Rb2Fe2Ge2O7 [#8] by PBE+U -> magnetic moment 0.61 μB per atom
stannite-type CZTSe, +4.5% biaxial strain parallel to (001), zero out-of-plane strain by GGA-PBEsol -> computed Eg 0.00 eV; vs experiment: unstrained Cu2ZnSnSe4 (I-4): band gap 0.98 eV (powder, diffuse reflectance)
MoO2Br2 (molybdenum dibromide dioxide) [#9], under +1.5% shear between [001] and [010] by r²SCAN -> electron effective mass 0.98 mₑ
ordered Sn0.5Ge0.5O2 [#31], ε = +1.5% along [100], all other strain components zero by LDA -> electron effective mass 0.19 mₑ
ordered Mg0.2Cd0.2Zn0.6Se [#160] by PET-OMat-S (machine-learned potential) -> lowest optical-branch frequency at the BZ center (negative for an imaginary mode) 30.08 cm⁻¹
MoSeTe [#187] by rev-vdW-DF2 -> volume 22.8 Å^3/atom
ordered Sn0.125Ge0.625Si0.25 [#156], -0.5% [0001] uniaxial strain by PET-OMat-S (machine-learned potential) -> volume 24.3 Å^3/atom
MnCoPt3Ni3 [#99] by r²SCAN -> computed Eg 0.00 eV
TaW6 [#69] by SevenNet-l3i5 (machine-learned potential) -> bulk modulus B0 293 GPa
SnF2Br2 [#65] by r2SCAN+D3(BJ) -> longest Sn bond length in the first coordination shell 2.089 Å
Ni2AgInBi [P3m1] by WC -> D(E) averaged from about 0.2 eV below to about 0.2 eV above EF 0.359 states/eV per atom
SnGe13 [#8] by r²SCAN (remark: doubtful: it includes the strain energy of another functional's geometry) -> heat of formation 0.03 eV/atom